Na2HI (P4/mmm) | GGA-PBEsol | refractive index at 193 nm 2.019 | extinction coefficient at 193 nm 0.752 | long-wavelength refractive index (mean over directions) 1.840 | birefringence (extraordinary less ordinary index) -0.019
BMg₃N₃ (P4/mmm, No. 123), under uniaxial strain of +1.5% in the [001] direction | r2SCAN meta-GGA | energy relative to the unstrained cell 1.888 meV/atom | uniaxial stress, positive in tension 3.960 GPa
As₅P₃ (P1, No. 1), ordering with P1 symmetry, 58% of pairs unlike | HSE06+D3(BJ) (remark: doubtful: it includes the strain energy of another functional's geometry) | energy relative to the P1 order with 75% unlike pairs -10.94 meV/atom
F₆PaRb (Cmme, No. 67) | rVV10 | volume 19.1 Å³ per atom [experiment: volume 17.73 Å³/atom (diffraction)]
CaFeSn (P4/nmm, No. 129) | GGA-PBEsol | lowest optical phonon at the zone centre (negative if imaginary) 20.14 cm⁻¹
In5GaP4Sb2 (Pmm2) | PET-MAD-S 1.6 (machine-learned potential) (remark: without LO-TO splitting) | highest zone-center phonon frequency 327 cm⁻¹
BiMg₂P₂Pb₂SbSr₂ (Cm, No. 8) | GGA-PBEsol | calculated band gap 0.35 eV
KRhCl6 (R-3) | GGA-PBEsol | formation energy -0.82 eV per atom
Ruddlesden-Popper Ba2SnO4 (I4/mmm), +2% uniaxial strain along [110], other dimensions held | r2SCAN meta-GGA | onset of strong absorption (10 per μm) 4.453 eV | reflectance at 589 nm 11.93 % | refractive index at 589 nm 2.055 | extinction coefficient at 589 nm 0.000 | refractive index at 193 nm 2.419 | extinction coefficient at 193 nm 0.921
W2VReS8 (Imm2) | r2SCAN meta-GGA | hole mass (harmonic mean over directions) 0.794 m_e
Ag₄Au₃ (Immm, No. 71), under uniaxial strain of +0.75% in the [100] direction | GGA-PBEsol | volume 16.8 Å³ per atom
Au₆In₂Ni (C2/m, No. 12) | r2SCAN meta-GGA | density 15.52 g/cm³ | mean distance to the nearest neighbour 2.816 Å | lattice constant a 9.501 Å | lattice constant b 4.130 Å | lattice constant c 8.608 Å | β of the conventional cell 111.4 °
LaN₄Ni₂ (I4₁/a, No. 88) | HSE06 hybrid DFT | volume 11.7 Å³ per atom
Mo3GaC2 (P63/mmc) | GGA-PBEsol | density of states within about 0.4 eV of the Fermi level 0.672 states/eV per atom
C2BrNO (P-1), on the lattice of C2ClNO | HSE06+D3 | mean electron effective mass 2.40 electron masses
AgInSe2 (R-3m), +2% uniaxial strain along [11-20] | PET-OMAD-S (machine-learned potential) | volume 21.8 Å³ per atom [experiment: unstrained AgInSe2 (I-42d): volume 27.27 Å³/atom (diffraction)]
AlCo₃MoTa₃ (P6̄m2, No. 187) | EAM (force field) (remark: doubtful: it relaxed to a cell whose proportions differ from the given one's by over 8%) | elastic constant C11 132.9 GPa | elastic constant C12 181.5 GPa | elastic constant C13 70.37 GPa | elastic constant C33 221.6 GPa | elastic constant C44 25.64 GPa
GeZrF6 (Cmme) | HSE06 hybrid DFT | calculated band gap 6.01 eV
C₆H₄S₄ (P1̄, No. 2), at 3 GPa | r²SCAN+D3(BJ) (remark: doubtful) | mean electron effective mass 2.14 electron masses
C₃NbTa₂V (Cm, No. 8), keeping the Ta₂HfVC₃ lattice | GGA-PBEsol | calculated band gap 0.00 eV
CrRh₂Zr (Pmmm, No. 47) | r2SCAN meta-GGA | volume 15.7 Å³ per atom
C₁₂H₈AgN₅O₃ (C2, No. 5), at 6 GPa | vdW-DF | calculated band gap 1.44 eV
Co₂Pd₃ (Cmmm, No. 65), parallel magnetic moments | r2SCAN meta-GGA | density of states within about 0.4 eV of the Fermi level 0.780 states/eV per atom | spin polarisation near the Fermi level -64.73 % | largest spin moment on one atom 2.199 μB
Ag₂Bi₂SbSn (Cm, No. 8) | PET-MAD-S 1.6 (machine-learned potential) (remark: doubtful: it relaxed to a cell whose proportions differ from the given one's by over 8%) | bulk modulus 63 GPa